Simulation summary

[DSH] BaMnAs2O8 in C2/m (remark: not the ground state): calculated max. energy gap near EF = 4.529 eV, calculated HOMO-LUMO gap = 4.529 eV, highest spin moment of any atom = 2.903 μB
[HSE06] Si7CGe6 in R3: calculated max. energy gap near EF = 1.187 eV, calculated HOMO-LUMO gap = 1.187 eV
[HSE06] W₂SnS₄Se₂ in No. 1, tellurium-on-sulfur substitution (Te_S) (site 4 of 4), 1 out of 16: calculated max. energy gap near EF = 0.769 eV, calculated HOMO-LUMO gap = 0.769 eV
[HSE06] Ti₃Pt₃GeSi₂ in No. 44, neutral missing germanium atom (V_Ge), supercell size: 36 atoms (remark: doubtful: the moment doesn't fit the electron count, so bands are partly filled on this k-mesh): calculated max. energy gap near EF = 0.300 eV, calculated HOMO-LUMO gap = 0.000 eV, net spin magnetic moment per cell = 1.5 μB, highest spin moment of any atom = 0.372 μB
[HSE06] In₃AlSb₄ (indium aluminum antimonide) in No. 5, neutral aluminum-on-antimony antisite defect (Al_Sb) (next to 2 Al and 2 In), supercell size: 48 atoms (remark: doubtful: the k-mesh, or the interpolation on it, may be too coarse): calculated max. energy gap near EF = 0.555 eV
[PBEsol] InNbO4 in Pnc2, Ge substituting for In, 1 in 4: calculated max. energy gap near EF = 2.807 eV, calculated HOMO-LUMO gap = 0.000 eV
[HSE06] La-Cu-In compound LaCu₄In in No. 216: calculated max. energy gap near EF = 0.425 eV, calculated HOMO-LUMO gap = 0.425 eV
[HISS] LaSbO₄ in No. 15: calculated max. energy gap near EF = 4.962 eV, calculated HOMO-LUMO gap = 4.962 eV
[HSE06] ZnCr₂SnO₆ (zinc chromium tin oxide) in No. 146: calculated max. energy gap near EF = 3.943 eV, calculated HOMO-LUMO gap = 3.943 eV, highest spin moment of any atom = 2.629 μB
[B1WC] Bi₃InSe₆ (bismuth indium selenide) in No. 36: calculated max. energy gap near EF = 1.648 eV, calculated HOMO-LUMO gap = 1.648 eV [expt.: Bi1.5In0.5Se3 (alloy, R-3m): band gap 0.6 eV (film, optical)]
[HSE06] Cs2KRhF6 in Fm-3m, Rb substituting for K, 1 in 4: calculated max. energy gap near EF = 4.548 eV, calculated HOMO-LUMO gap = 4.548 eV
[r²SCAN0] hexagonal-diamond Ge in No. 194, substitutional ruthenium (Ru_Ge), 1 out of 48: calculated max. energy gap near EF = 1.746 eV, calculated HOMO-LUMO gap = 1.746 eV
[M08-HX] KMgAgS₂ (potassium magnesium silver sulfide) in No. 13: calculated max. energy gap near EF = 5.261 eV, calculated HOMO-LUMO gap = 5.261 eV
[HSE06] InTaO₄ (indium tantalum oxide) in No. 65, neutral missing tantalum atom (V_Ta), supercell size: 24 atoms: calculated max. energy gap near EF = 2.216 eV, net spin magnetic moment per cell = 5 μB, highest spin moment of any atom = 0.921 μB
[DD-RSH-CAM] CsCrP₂S₇ in No. 5, chlorine-on-sulfur substitution (Cl_S) (site 1 of 4), 1 out of 28: calculated max. energy gap near EF = 2.390 eV, calculated HOMO-LUMO gap = 2.390 eV, net spin magnetic moment per cell = 11 μB, highest spin moment of any atom = 3.032 μB
[DD-RSH-CAM] Ga5AlSb6 in Pmm2, In substituting for Ga (site 2 of 3), 1 in 10: calculated max. energy gap near EF = 0.840 eV, calculated HOMO-LUMO gap = 0.840 eV
[HSE06+D3(BJ)] TiSn₄Se₁₀ (titanium tin selenide) in No. 164, neutral missing selenium atom (V_Se) (site 5 of 5), supercell size: 45 atoms: calculated max. energy gap near EF = 0.766 eV, calculated HOMO-LUMO gap = 0.766 eV
[r²SCAN+D3(BJ)-ATM] Ti3GeO8 in P-4m2, Ta substituting for Ti (site 1 of 2), 1 in 12 (remark: doubtful: the moment doesn't fit the electron count, so bands are partly filled on this k-mesh): calculated max. energy gap near EF = 2.431 eV, calculated HOMO-LUMO gap = 0.000 eV
[HSE06] BaIn₂As₂ (barium indium arsenide) in No. 10, sulfur-on-arsenic substitution (S_As) (site 2 of 4), 1 out of 16: calculated max. energy gap near EF = 0.453 eV, calculated HOMO-LUMO gap = 0.000 eV
[HSE06] alpha-Ga₄GeO₈, lead-on-gallium substitution (Pb_Ga) (6-fold site), 1 out of 8: calculated max. energy gap near EF = 2.547 eV, calculated HOMO-LUMO gap = 0.000 eV
[HSE06] SrAu₂SiSe₄ in No. 23, antimony-on-selenium substitution (Sb_Se), with 6.25% antimony: calculated max. energy gap near EF = 0.966 eV, calculated HOMO-LUMO gap = 0.000 eV
[HSE06+D3(BJ)] InGa₄Al₃Se₈ (indium gallium aluminum selenide) in No. 156, silicon-on-aluminum substitution (Si_Al) (site 1 of 3), 1 out of 12 (remark: doubtful): calculated max. energy gap near EF = 0.841 eV, net spin magnetic moment per cell = 0.500 μB, highest spin moment of any atom = 0.033 μB
[DD-RSH-CAM] Ta3NbO10 in P1, neutral O vacancy (site 8 of 10), 28-atom cell: calculated max. energy gap near EF = 3.006 eV, calculated HOMO-LUMO gap = 1.648 eV
[HSE06] Cd₅Zn₃Se₈ (cadmium zinc selenide) in No. 156, neutral missing selenium atom (V_Se) (site 3 of 8), supercell size: 48 atoms: calculated max. energy gap near EF = 1.398 eV, calculated HOMO-LUMO gap = 1.398 eV
[HSE06] orthorhombic ZnSiN₂, indium-on-silicon substitution (In_Si), 1 out of 8 (remark: doubtful: the cell isn't fully relaxed): calculated max. energy gap near EF = 3.293 eV, calculated HOMO-LUMO gap = 0.478 eV, net spin magnetic moment per cell = 1 μB, highest spin moment of any atom = 0.347 μB
[r2SCAN] Ba₂Sc₂O₅ (barium scandium oxide) in No. 55, phosphorus-on-oxygen substitution (P_O) (site 2 of 3), 1 out of 20: calculated max. energy gap near EF = 1.315 eV, calculated HOMO-LUMO gap = 1.315 eV
[HLE17] Zr₃WN₆ (zirconium tungsten nitride) in No. 36: calculated max. energy gap near EF = 1.972 eV, calculated HOMO-LUMO gap = 1.972 eV
[B3PW91] LiTl₂GaF₆ (lithium thallium gallium fluoride) in No. 164: calculated max. energy gap near EF = 6.590 eV, calculated HOMO-LUMO gap = 6.590 eV
[r²SCAN+rVV10] 21R-SiC in No. 160: calculated max. energy gap near EF = 2.186 eV, calculated HOMO-LUMO gap = 2.186 eV [expt.: band gap 2.86 eV (21R, 4.2 K, indirect, exciton gap (exciton binding energy not added))]
[HSE06] Ag2In2SSe3 in C2: calculated max. energy gap near EF = 1.109 eV, calculated HOMO-LUMO gap = 1.109 eV
[r2SCAN] LiAgPb2Cl6 in R3: calculated max. energy gap near EF = 3.762 eV, calculated HOMO-LUMO gap = 3.762 eV
[HSE06] BeHg6Te7 in R3, Zn substituting for Hg (site 1 of 2), 1 in 12: calculated max. energy gap near EF = 0.552 eV, calculated HOMO-LUMO gap = 0.552 eV